r²SCAN+rVV10 predicts that Sr(OH)$_{2}$ (P$\bar{3}$m1, No. 164) has a density of 3.25 g/cm³, an energy above competing phases of 23 meV/atom and a cohesive energy of 4.45 eV/atom.

r2SCAN predicts that MgPtSi (P2$_{1}$3, No. 198) has a density of 7.39 g/cm³, a cohesive energy of 4.66 eV/atom and a states at Fermi level of 0.309 per eV per atom.

r²SCAN, from the optical spectrum gives CaZnP$_{2}$ (P4/mmm, No. 123) a plasma energy of the free electrons of 4.63 eV.

r2SCAN gives K$_{4}$MgCr$_{3}$O$_{12}$ (P$\bar{3}$, No. 147) a volume of 16 Å³ per atom.

r²SCAN+D4 predicts that β-CuI (P$\bar{3}$m1, No. 164) has a volume of 27 Å³ per atom. As measured, CuI (F-43m) has a volume of 27.74 Å³/atom (diffraction).

r2SCAN gives Au$_{4}$HgTl$_{2}$ (R$\bar{3}$m, No. 166) a formation energy of 0.0 eV per atom.

anisotropic Eliashberg theory in PBEsol gives La$_{6}$ScTl (Fm$\bar{3}$m, No. 225) a superconducting temperature by anisotropic Eliashberg theory of 3.7 K.

r2SCAN gives Cd(HCO$_{2}$)(OH) (Pmn2$_{1}$, No. 31) a static dielectric constant of 7.